K15In7Ir8O30 (space group No. 2) was studied in HSE06 hybrid DFT, where its computed electronic band gap equals 2.9 eV.

Within QSGW, yttrium(III) selenide (Y2Se3) (space group No. 71) is found to have a computed electronic band gap of 3.0 eV.

Within r2SCAN+rVV10, CuIn2PSe2 (space group No. 119) is found to have a computed electronic band gap of 0.1 eV.

Within HSE06 hybrid DFT, Na3C7H2 (space group No. 150) is found to have a computed electronic band gap of 0.0 eV.

Within r2SCAN meta-GGA, Lu6YO9(OH)3 (space group No. 174) is found to have a computed electronic band gap of 3.3 eV.

CuTi8Sn7F48 (space group No. 123) was studied in HSE06 hybrid DFT, where its computed electronic band gap equals 1.8 eV.

LiCa7Mg16F48 (space group P1) was studied in r2SCAN meta-GGA, where its computed electronic band gap equals 1.1 eV.

diiron silicide (Fe2Si) (space group No. 164) was studied in r2SCAN meta-GGA, where its computed electronic band gap equals 0.0 eV.

SrPbBi2 (space group No. 123) was studied in r2SCAN+rVV10, where its computed electronic band gap equals 0.0 eV.

Within r2SCAN+U, Ba2Sr2Ni8V8O31F (space group No. 1) is found to have a computed electronic band gap of 1.4 eV.

BaSrHfNbO6 (space group No. 216) was studied in r2SCAN meta-GGA, where its computed electronic band gap equals 0.0 eV.

GdBiO3 (space group Ama2) was studied in HSE06 hybrid DFT, where its computed electronic band gap equals 2.1 eV. Measurements on GdBiO3 (fluorite-type cubic, Fm-3m) find a band gap of 2.25 eV (powder, UV-Vis diffuse reflectance).

lithium hexafluorobismuthate (LiBiF6) (space group No. 2) was studied in HSE06+D3, where its computed electronic band gap equals 4.1 eV.

Within r2SCAN meta-GGA, LiCuO2 (space group No. 12) is found to have a computed electronic band gap of 0.7 eV.

Within r2SCAN meta-GGA, SiC (space group Pa-3) is found to have a computed electronic band gap of 1.6 eV. In experiments on SiC (phase not stated), the band gap is 2.86 eV (298 K, one of two polymorphs).

Within HSE06+D3, boron monoselenide (BSe) (space group No. 164) is found to have a computed electronic band gap of 2.5 eV.

Within GW (G₀W₀@r2SCAN), ilmenite-type ZnTiO3 (space group R-3) (start: r²SCAN) is found to have a computed electronic band gap of 5.1 eV. In experiments on it, the band gap is 3.1 eV.

Within r2SCAN+U, Ce8Pt2HfO20 (space group C2) is found to have a computed electronic band gap of 1.2 eV.

germanium arsenide (GeAs) (space group No. 15) was studied in HSE06 hybrid DFT, where its computed electronic band gap equals 1.8 eV. Experiment gives GeAs (monoclinic layered, C2/m) a band gap of 0.8 eV (single crystal, 77 K, scanning tunnelling spectroscopy).

Within HSE06 hybrid DFT, AgCuZnSiS4 (space group I-4) is found to have a computed electronic band gap of 2.9 eV.

GaAl5Se6 (space group No. 12) was studied in r2SCAN+rVV10, where its computed electronic band gap equals 1.4 eV.

Within r2SCAN meta-GGA, Y2MgSiO6 (space group P21/c) is found to have a computed electronic band gap of 6.3 eV.

Within DD-r2SCANH with spin-orbit coupling, rhombohedral BiAlO3 (space group R3c) is found to have a computed electronic band gap of 4.3 eV.

Within HSE06 hybrid DFT, OsNb8Mo3O32 (space group No. 1) is found to have a computed electronic band gap of 1.6 eV.